Calculated properties

When GeO2 (Fddd) is calculated with HSE06+BSE, the n_BSE(589 nm) is 1.963. As measured, GeO2 (hexagonal, P3121) has a refractive index of 1.71.
When orthorhombic Ra₃SrS₄ (Cmmm) is calculated with HSE06+BSE, the n_BSE(589 nm) is 2.371.
When monoclinic Ge₃O₄ (P2₁/c) is calculated with HSE06+BSE, the n_BSE(589 nm) is 2.549.
When spinel germanium(IV) nitride is calculated with HSE06+BSE, the n_BSE(589 nm) is 2.556. Measurements on Ge3N4 (Fd-3m) find a refractive index of 2.4 (Brillouin scattering combined with laser ultrasonics).
We ran HSE06+BSE on NaYO2 (P63/mmc) and found that its n_BSE(589 nm) is 1.988.
When rhombohedral ordered Mg₀.₅Zn₀.₅O (R3m) (+3.6% biaxial strain parallel to (10-10), zero out-of-plane strain) is calculated with G0W0+BSE, the n_BSE(589 nm) is 2.025.
We ran G0W0+BSE on trigonal Sc₂InGaO₆ (P-3m1) (at a pressure of 3 GPa) and found that its n_BSE(589 nm) is 2.156.
When tetragonal BeZn₃O₄ (I-42m) is calculated with HSE06+BSE, the n_BSE(589 nm) is 2.082.
We ran HSE06+BSE on monoclinic potassium hydrogen sulfide (P2₁/m) ((001) biaxial strain, ε = -2.4%) and found that its n_BSE(589 nm) is 1.956.
When orthorhombic Li₃BrCl₂ (Imm2) is calculated with G0W0+BSE, the n_BSE(589 nm) is 1.724.
When cubic Ca₃SbCl₃ (Pm-3m) is calculated with G0W0+BSE, the n_BSE(589 nm) is 2.068.
We ran HSE06+BSE on cubic GaB₃N₄ (P-43m) and found that its n_BSE(589 nm) is 2.181.
When tetragonal CsLiZnO₂ (I-4m2) is calculated with HSE06+BSE, the n_BSE(589 nm) is 1.994.
When trigonal AlSiCN (P3m1) (+3% biaxial strain parallel to (11-20), zero out-of-plane strain) is calculated with HSE06+BSE, the n_BSE(589 nm) is 2.578.
We ran HSE06+BSE on monoclinic BaSrScSbO₆ (Cm) and found that its n_BSE(589 nm) is 2.108.
When monoclinic MgB₂SeS₃ (Cm) ((100) biaxial strain, ε = +0.75%) is calculated with HSE06+BSE, the n_BSE(589 nm) is 2.465.